Relaxed structures from a DFT study of interstitial H in GaP (F-43m)

They can include metastable forms and reference structures, such as a clean host or a free molecule. Learned potentials proposed many of the starting structures, and made any amorphous part.

A periodic cell (Ga27HP27, charge +1), relaxed in r2SCAN with forces of up to 0.65 eV/Å left:
55
Lattice="-8.178 0 8.178 0 8.178 8.178 -8.178 8.178 0" pbc="T T T"
Ga -2.7 2.715 0.024
Ga -5.429 5.453 0.034
Ga -8.155 5.458 2.749
Ga -2.709 5.454 2.749
Ga -10.851 8.212 2.742
Ga -8.191 10.853 2.704
Ga -5.433 2.737 2.751
Ga -5.432 8.172 2.756
P -4.07 4.096 4.111
P -6.799 6.816 4.113
P -9.516 9.539 4.128
Ga -8.165 2.729 5.475
Ga -10.887 5.424 5.482
Ga -5.437 5.457 5.47
Ga -13.624 8.212 5.485
Ga -8.165 8.158 5.48
Ga -2.7 8.175 5.477
Ga -10.889 10.919 5.47
Ga -8.183 13.674 5.518
Ga -5.408 10.79 5.593
P -6.801 4.093 6.83
P -9.546 6.812 6.839
P -4.072 6.814 6.835
P -12.243 9.557 6.84
P -9.516 12.263 6.841
P -6.832 9.495 6.894
Ga -5.451 2.734 8.184
Ga -8.182 5.431 8.175
Ga -16.329 8.185 8.194
Ga -10.898 8.186 8.206
Ga -5.423 8.181 8.202
Ga -8.17 10.912 8.232
Ga -10.844 13.654 8.169
P -6.856 6.845 9.536
P -12.213 12.27 9.517
P -9.524 4.085 9.567
P -12.245 6.816 9.569
P -14.959 9.535 9.561
P -4.071 9.543 9.57
P -9.55 9.553 9.579
P -6.793 12.271 9.569
P -9.507 15.003 9.565
Ga -5.15 5.789 10.619
Ga -8.178 8.215 10.95
Ga -10.893 10.923 10.958
H -14.098 12.691 11.784
P -9.518 6.813 12.286
P -12.252 9.534 12.301
P -6.796 9.554 12.293
P -9.519 12.275 12.294
P -12.208 15.041 12.32
P -15.106 12.052 12.487
P -9.517 9.537 15.013
P -12.255 12.253 15.032
P -14.955 14.997 15.021
